La16IrPd31B32C16 (space group I-42m) was studied in r2SCAN, where its formation enthalpy equals -0.58 eV per atom. Within the study of doping limits (r²SCAN, against HSE06's band edges), MgB2C2 (space group I4/mcm) is found to have an n-type doping limit below the CBM of -0.39 eV and a lowest Fermi level attainable by p-type doping, referenced to the VBM of -0.06 eV. Within r2SCAN, Ba24Hf5RuO36 (space group P-3) is found to have a volume of 18.1 Å³ per atom. Within band alignment in G0W0 (on r²SCAN's bands), InNb3O9(1 0 -2) surface (space group P2_1/m) (remark: about 0.4 eV less on a face of like energy; the crystal distorts in a learned potential) is found to have a G₀W₀ ionisation potential (IP) of 8.65 eV and an electron affinity χ of the lowest-energy surface from G_0W_0 of 4.59 eV. ilmenite-type CaSnO3 (ion: O, by: vacancy, directions: 3) was studied in a learned potential (on structures that it relaxed and DFT didn't), where its Em(V_O) for 3D percolation (MLIP) equals 1.62 eV. CaNi4Sn2 (space group I4/mcm) was studied in r²SCAN+rVV10, where its theoretical band-gap energy equals 0.00 eV. YAg4Cd8 (space group I4/mmm) was studied in r²SCAN+rVV10, where its mass density equals 8.97 g cm⁻³, its energy relative to the most stable decomposition products equals 9 meV/atom, its crystal binding energy relative to isolated atoms equals 2.27 eV per atom and its N(EF) equals 0.45 per eV per atom. AgCdSb(2 1 0) surface (space group F-43m) was studied in r2SCAN, where its electron work function equals 4.47 eV. In experiments on In0.25Ga0.75N (alloy, P63mc), the band gap is 2.55 eV (film, 105 nm, 295 K, optical transmission). Within r²SCANh, ordered In0.25Ga0.75N (space group P-43m) is found to have a theoretical band-gap energy of 2.07 eV. Within PBEsol, Zr4O (space group R-3) is found to have a magnetization M of 0.00 μB/atom. Sodium replacing beryllium in BeSnAsP (space group Cc) was studied in r²SCAN, against HSE06's band edges, where its acceptor level above the VBM equals 0.27 eV and its energy separation between the deepest defect level and the nearest band edge equals 0.27 eV. NaAsS2 (space group R-3) was studied in r2SCAN, where its magnetization M equals 0.00 μB/atom.